Compound, Symmetry, System, Functional, Result, expt.
tetragonal MoVC, I-42d, constrained to the TiVC lattice, optB88-vdW, electronic density of states near the Fermi level (within about 0.4 eV) 0.753 states/eV per atom, -
orthorhombic YInO3, Pnma, at p = 4.5 GPa, HISS+SOC, calculated energy gap 5.54 eV, "YInO3 (P63cm) at ambient pressure: band gap = 3.8 eV (powder, diffuse reflectance edge)"
monoclinic SnPbScI7, Cm, -, HSEsol, calculated energy gap 2.49 eV, -
tetragonal Co2HfSi2, I4/mmm, -, DFT (PBEsol), (ρλ)_c 8.097 10⁻¹⁶ Ω m², -